Calculated properties

Calculations on Pd$_{5}$InSb in P4/mmm, #123 with DFT (r2SCAN) yield an enthalpy of formation of -0.52 eV per atom. Calculations on LaZnAl in Imm2, #44 with DFT-PBEsol yield a λ$_{ep}$ of 0.338 and an electron mean free path (EMFP) at 300 K of 7.956 nm. With DFT (r2SCAN), we obtain for NiAuSn in I4/mmm (+1.5% uniaxial strain along [100], other dimensions held) (remark: without LO-TO splitting) a maximum zone-center phonon frequency (no LO-TO splitting) of 193 cm⁻¹. With MEAM (force field), we obtain for Co$_{7}$Al in Fm-3m, #225 (uniaxially strained by -1.5% along [001]) a strain energy E$_{s}$ of 0.925 meV atom⁻¹ and a uniaxial stress σ (positive in tension) of -1.623 GPa. Calculations on CdHg2ZnTe4 in I-4 with MACE-MPA-0 (machine-learned potential) yield an average volume per atom of 35.0 Å³ per atom. With rVV10, we obtain for VN2F4 in P-1 a B$_{0}$ of 15 GPa. Calculations on SrYScTe$_{4}$ in P2/m, #10 with hybrid DFT (HSE06) yield an average distance from Y to its 6 nearest neighbors of 3.054 Å and an average distance from Sc to its 6 nearest neighbors of 2.980 Å. Calculations on ordered Cd$_{0.5}$Zn$_{0.5}$Se in P6$_{3}$mc, #186 with hybrid DFT (HSE06) yield a computed direct gap E$_{g}$,dir of 1.710 eV. When Cd0.5Zn0.5Se (alloy, F-43m) is measured, the band gap is 2.1 eV (experimental value quoted from Adachi's 2009 compilation). With DFT-PBEsol, we obtain for KAuCl2 in P63/mmc, no. 194 a mean clamped-ion dielectric constant of 2.435, a n$_{avg}$ (long-wavelength limit, mean over directions) of 1.560 and an extraordinary minus ordinary refractive index of 0.248. With PET-OMAD-S (machine-learned potential), we obtain for ScMoSnN in P-3m1, #164 (remark: without LO-TO splitting) a maximum zone-center phonon frequency (no LO-TO splitting) of 510 cm⁻¹. With DFT (r2SCAN), we obtain for Rh$_{3}$Pd$_{3}$Zn$_{3}$InGa$_{2}$ in Cmm2, #35 (external pressure of 8 GPa) a lowest q = 0 optical phonon frequency ν$_{opt}$ (minus sign if imaginary) of 67.42 cm⁻¹. Calculations on magnesium tantalate in P4$_{2}$/mnm, #136 with DFT-PBEsol yield a lowest q = 0 optical phonon frequency ν$_{opt}$ (minus sign if imaginary) of 31.54 cm⁻¹. With hybrid DFT (HSE06), we obtain for RuPtO$_{4}$ in Cmmm, #65 a computed E$_{g}$ of 0.00 eV. Calculations on VAg in P4/nmm, #129 (at the lattice parameters of TiAg) with hybrid DFT (HSE06) yield a net magnetic moment μ of 0.61 μ_B/atom. With AM05, we obtain for Y$_{2}$SeS$_{2}$ in C2/c, #15 (remark: doubtful) an orientationally averaged effective hole mass (harmonic average) of 0.746 m_e. Calculations on LiAlTe$_{2}$O$_{8}$ in C2/m, #12 with r2SCAN+D3(BJ) (remark: doubtful) yield an orientationally averaged effective hole mass (harmonic average) of 1.669 m_e. With DFT-PBEsol, we obtain for Mg$_{2}$Y$_{2}$LuIn in P-3m1, #164 (biaxial ε$_{∥}$ = -1.5%, (0001) plane) an average volume per atom of 24.7 Å³ per atom. With DFT (r2SCAN), we obtain for Sr4ZrPb3O12 in P-1 (+0.8% biaxial strain in the (010) plane) a computed E$_{g}$ of 1.62 eV. Calculations on Sr$_{2}$YAuO$_{6}$ in Fm-3m, #225 with hybrid DFT (HSE06) yield a computed direct gap E$_{g}$,dir of 3.590 eV. With RPA@PBEsol, we obtain for CsCl-type CoZr (remark: not the ground state; doubtful: it includes the strain energy of another functional's geometry) an enthalpy of formation of -0.25 eV per atom. When it is measured, the formation enthalpy is -71.6 kJ/mol (298 K, direct synthesis calorimetry). With mBJ, we obtain for zirconia in C2/m, #12 a computed E$_{g}$ of 5.23 eV. As measured, ZrO2 (phase not stated) has a band gap of 5.8 eV. With rVV10, we obtain for TiAsPO6F2 in P3m1 an enthalpy of formation of -2.28 eV per atom. Calculations on Zr2GaN in R-3m (on the lattice of Ti2GaN) with PET-OMat-S (machine-learned potential) yield a lowest q = 0 optical phonon frequency ν$_{opt}$ (minus sign if imaginary) of 172.7 cm⁻¹. Calculations on TaAu$_{6}$Al in P4/mmm, #123 (at the lattice parameters of TaPt$_{6}$Al) with hybrid DFT (HSE06) yield a computed E$_{g}$ of 0.00 eV.